formula, symmetry, case, method, computed lowest direct bandgap [eV], observed
monoclinic KCu3S2, "C2/m, No. 12", -, PBE0, 2.26, "band gap 1.46 eV (powder, UV-vis absorption)"
monoclinic Li2In2SiS6, "Cc, No. 9", structure relaxed at the r²SCAN level, "G0W0 from r2SCAN, plus r2SCAN's shift by spin-orbit coupling", 3.89, band gap 3.61 eV